DFT results

n = 2 Ruddlesden–Popper Ti$_{2}$Sr$_{3}$O$_{7}$, biaxially strained by -1.6% in the (001) plane; DFT-PBEsol; lowest ω$_{opt}$(Γ) (< 0 if imaginary) 93.40 cm^-1; one-third of the trace of the high-frequency dielectric tensor 5.453; long-wavelength index of refraction (isotropic average) 2.335; linear birefringence (e-ray index minus o-ray index) -0.077; vs observed: unstrained Ti2Sr3O7 (I4/mmm): electronic permittivity 4.7 (powder, infrared reflectivity fit)
CuAu-ordered InCuS$_{2}$ (P-4m2); r2SCAN+D3(BJ); formation energy -0.69 eV/atom; vs observed: InCuS2 (I-42d): formation enthalpy -222 kJ/mol (give or take 0.034, from 902 to 1,110 K, by Knudsen-cell mass spectrometry)
ScSb$_{2}$Se$_{2}$S$_{2}$Br (C2/m), ε_[010] = -1%, uniaxial; r2SCAN+D3(BJ); lowest ω$_{opt}$(Γ) (< 0 if imaginary) 41.78 cm^-1
TiHfB$_{4}$ (Pmmm); DFT-PBEsol; bulk elastic modulus 261 GPa
Hf$_{2}$N$_{2}$S (I4/mmm); SG4; elastic stiffness constant C$_{13}$ 107.1 GPa; elastic stiffness constant C$_{33}$ 254.8 GPa; elastic stiffness constant C$_{44}$ 7.57 GPa; ν$_{VRH}$ 0.399
PbCu2SiSe2Te2 (C2); r2SCAN+rVV10; hole conductivity effective mass (directional harmonic mean) 0.905 m₀
SiSe$_{2}$ (I-42d); LAK (remark: doubtful: it includes the strain energy of another functional's geometry); formation energy -0.45 eV/atom; vs observed: SiSe2 (Ibam): formation enthalpy -180 kJ/mol (298 K, thermochemical tables)
HgAg$_{2}$GeTe$_{4}$ (I-4); MACE-MPA-0 (machine-learned potential); mean atomic volume 33.7 Å3/atom
AlAs, biaxially strained by +0.75% in the (110) plane; DFT-r2SCAN; ΔE vs. the undeformed cell 1.293 meV per atom; avg. in-plane stress (+ = tension) 1.198 GPa
WMoSe$_{4}$ (P-6m2); HSE06+D3(BJ); lowest ω$_{opt}$(Γ) (< 0 if imaginary) 34.38 cm^-1
CGe$_{9}$Si$_{2}$ (P3m1); DFT-PBEsol (remark: without LO-TO splitting); maximum zone-center phonon frequency (no LO-TO splitting) 606 cm^-1
A-type Y$_{2}$O$_{3}$ (P-3m1); DFT-HSE06; calculated band gap E$_{g}$ 5.79 eV; vs observed: Y2O3 (cubic, Ia-3): band gap 5.6 eV
4H-ZnS (P6$_{3}$mc), ε_[0001] = -1%, uniaxial; DFT (LDA); ΔE vs. the undeformed cell 0.936 meV per atom; uniaxial stress (tension positive) -1.365 GPa
NaHgBiF6 (P3); vdW-DF3-opt1; formation energy -2.30 eV/atom
HfSeTe (P3m1), at a pressure of 6 GPa; r2SCAN+D3(BJ)-ATM+SOC; N(E) within ~0.2 eV of E$_{F}$ 0.226 states/eV per atom
AlPd$_{2}$La (Pmmn); DFT-HSE06; calculated band gap E$_{g}$ 0.00 eV
PtNi$_{4}$Ti (F-43m); DFT-PBEsol; calculated band gap E$_{g}$ 0.00 eV
Ga$_{2}$Pt$_{3}$Sr (P6/mmm); DFT-r2SCAN; mean atomic volume 18.4 Å3/atom
rock salt GaN (Fm-3m), ε_[001] = +2%, uniaxial; HSE06+BSE; refractive index at λ = 589 nm from the Bethe–Salpeter equation 2.843; vs observed: unstrained GaN (wurtzite, P63mc): refractive index 2.35 (at 1000 nm)
HgAg$_{2}$GeS$_{4}$ (I-4); DFT-PBEsol; elastic stiffness constant C$_{13}$ 58.40 GPa; elastic stiffness constant C$_{33}$ 76.71 GPa; elastic stiffness constant C$_{44}$ 22.37 GPa; ν$_{VRH}$ 0.383; speed of sound (longitudinal, polycrystalline) 3.913 km/s; isotropic aggregate V$_{S}$ 1.706 km/s
SnZnAg$_{2}$Te$_{4}$ (I-4), under biaxial strain of +2.25% in the (001) plane, other dimensions fixed; r2SCAN+SOC; calculated band gap E$_{g}$ 0.16 eV
RuPdCaSi$_{2}$ (I-4m2); DFT-HSE06; mean atomic volume 16.8 Å3/atom
Cu$_{2}$Ru$_{3}$Mo (P4/mmm), using the MoPt$_{3}$Cu$_{2}$ cell parameters; mBEEF; N(E) within ~0.2 eV of E$_{F}$ 1.357 states/eV per atom
MoNbTi$_{2}$N$_{4}$ (P-6m2); PET-OMAD-S (machine-learned potential); formation energy -1.37 eV/atom
Hg2Zn4TeSSe4 (C2); DFT-r2SCAN; hole conductivity effective mass (directional harmonic mean) 0.198 m₀; highest zone-center phonon frequency of the computed cell 289.0 cm^-1; HgZn$_{2}$SSe$_{2}$–HgZn$_{2}$TeSe$_{2}$ mixing energy (Imm2 endmembers as reference) 0.722 meV per atom
Ga$_{5}$In$_{3}$Se$_{5}$S$_{3}$ (P3m1), biaxially strained by -0.75% in the (0001) plane; rVV10; mean atomic volume 25.9 Å3/atom
MgRuIrGe (F-43m); TM; N(E) within ~0.2 eV of E$_{F}$ 0.369 states/eV per atom; ⟨v$_{F}$⟩ 6.843 10⁵ m/s
TaNbMoMn (Imm2); PBEsol+DMFT; maximum dynamically screened moment of a d shell in the paramagnetic state 0.341 Bohr magnetons; largest equal-time local magnetic moment of any d shell 2.012 Bohr magnetons; mass enhancement factor 1.271
Zn3CdBi2P2N8 (P1); DFT-PBEsol; ε(0) 21.6
GaAuMg$_{4}$ (I422); DFT-HSE06; formation energy -0.28 eV/atom
CoSrF$_{6}$ (R-3m); DFT-PBEsol (remark: doubtful); elastic stiffness constant C$_{44}$ 26.46 GPa; ν$_{VRH}$ 0.329; speed of sound (longitudinal, polycrystalline) 4.620 km/s; isotropic aggregate V$_{S}$ 2.333 km/s; θ$_{D}$ from elastic constants 339.7 K
PtSrO$_{3}$ (P6$_{3}$mc); DFT-HSE06; calculated band gap E$_{g}$ 3.79 eV